r2SCAN-L predicts that intermetallic AgAuAl2 (Pm, monoclinic) ((1,1) superlattice) (remark: doubtful: it includes the strain energy of another functional's geometry) has a heat of formation of -0.15 eV per atom.
HSE06 gives L12 TiZn3 (Pm-3m) (remark: doubtful: it includes the strain energy of another functional's geometry) a heat of formation of -0.15 eV per atom.
PBEsol predicts that LiLaCu2P2 (lithium lanthanum copper phosphide) (P-3m1, trigonal) has a heat of formation of -0.86 eV per atom.
PET-OMAD-S (machine-learned potential) gives CuAlBr4 (copper(I) tetrabromoaluminate) (I-4, tetragonal) a heat of formation of -0.94 eV per atom.
PBEsol gives intermetallic WCr5 (Cmmm, orthorhombic) a heat of formation of 0.06 eV per atom.
HSE06 gives Ge2AsP (Aem2) (4 + 4 superlattice) (remark: doubtful: it includes the strain energy of another functional's geometry) a heat of formation of 0.10 eV per atom.
PET-OMat-S+D3(BJ) (machine-learned potential) gives Ga4TeSeS2 (P3m1, trigonal) ((3,3) superlattice) a heat of formation of -0.53 eV per atom.
r2SCAN predicts that Pb2HfZrO6 (lead hafnium zirconium oxide) (Amm2, orthorhombic) ((2,2) superlattice) has a heat of formation of -2.81 eV per atom.
SevenNet-0 (machine-learned potential) gives EuLiTeH (P4/nmm, tetragonal) a heat of formation of -1.09 eV per atom.
MS1 predicts that Y3PSbAs (Pmmn, orthorhombic) ((2,2) superlattice) (remark: doubtful: it includes the strain energy of another functional's geometry) has a heat of formation of -1.52 eV per atom.
RPA@PBEsol gives intermetallic Co2Ag (I4/mmm, tetragonal) (remark: doubtful: it includes the strain energy of another functional's geometry) a heat of formation of 0.25 eV per atom.
rev-vdW-DF2 gives intermetallic Rh3Mg2In (P4/mmm, tetragonal) (remark: doubtful: it includes the strain energy of another functional's geometry) a heat of formation of -0.47 eV per atom.
PET-OMAD-S (machine-learned potential) gives BaCaPb (Pnma) a heat of formation of -0.62 eV per atom.
PET-OMat-S (machine-learned potential) predicts that Mg2RuIrZn2 (Amm2) (1 + 1 superlattice) has a heat of formation of -0.16 eV per atom.
r2SCAN gives intermetallic Ti2Nb2MoCo3 (P4/mmm, tetragonal) ((4,4) superlattice) (remark: doubtful: it includes the strain energy of another functional's geometry) a heat of formation of -0.20 eV per atom.
r2SCAN predicts that intermetallic La2FeRuAl6 (P4/mmm, tetragonal) ((1,1) superlattice) has a heat of formation of -0.45 eV per atom.
AM05 predicts that intermetallic MnCu4ZnGa2 (P4/mmm, tetragonal) (remark: doubtful: it includes the strain energy of another functional's geometry) has a heat of formation of -0.07 eV per atom.
PET-MAD-S 1.6+D3(BJ) (machine-learned potential) gives PNBrCl (Cm, monoclinic) ((2,2) superlattice) a heat of formation of -0.67 eV per atom.
rev-vdW-DF2 gives Ba2Sr2AgAuO4F2 (C2/m, monoclinic) ((4,4) superlattice) (remark: doubtful: it includes the strain energy of another functional's geometry) a heat of formation of -2.48 eV per atom.
revTPSS predicts that SrPtSi2Ge (I4mm, tetragonal) (remark: doubtful: it includes the strain energy of another functional's geometry) has a heat of formation of -0.69 eV per atom.
r2SCAN predicts that intermetallic Ti2Co4CuRh (P4/mmm, tetragonal) ((2,2) superlattice) (remark: doubtful) has a heat of formation of -0.27 eV per atom.
r2SCAN-L gives Li4CaPbP2H2 (C2/m) (2 + 2 superlattice) (remark: doubtful: it includes the strain energy of another functional's geometry) a heat of formation of -0.57 eV per atom.
AM05 predicts that Ti2Sb (titanium antimonide) (P6_3/mmc, hexagonal) (remark: doubtful: it includes the strain energy of another functional's geometry) has a heat of formation of -0.43 eV per atom.
rev-vdW-DF2 gives BaAt2 (P-3m1, trigonal) a heat of formation of -1.75 eV per atom.
HSE06 predicts that Mo2IrCo (I4/mmm) has a heat of formation of 0.06 eV per atom.
r2SCAN predicts that TaNbGaC (tantalum niobium gallium carbide) (Pc, monoclinic) ((2,2) superlattice) has a heat of formation of -0.62 eV per atom.
PBEsol predicts that TiAlRu (Pmma) (2 + 2 superlattice) has a heat of formation of -0.46 eV per atom.
PBEsol predicts that Sr2LiAgIn4Sn2 (Amm2, orthorhombic) ((1,1) superlattice) has a heat of formation of -0.42 eV per atom.
RPA@r2SCAN predicts that intermetallic PdGa (Pm-3m, cubic) has a heat of formation of -0.61 eV per atom. Measurements on PdGa (P213) find a formation enthalpy of -143.2 kJ/mol (powder, direct synthesis calorimetry).
r2SCAN gives K2AlInSb2 (potassium aluminum indium antimonide) (Cm, monoclinic) ((1,1) superlattice) a heat of formation of -0.47 eV per atom.
PBEsol predicts that Zr2PtCo3Ge4 (P-4m2) has a heat of formation of -0.60 eV per atom.
PET-MAD-S 1.6 (machine-learned potential) predicts that Ag4PtAu (P-3m1) (4 + 4 superlattice) has a heat of formation of -0.03 eV per atom.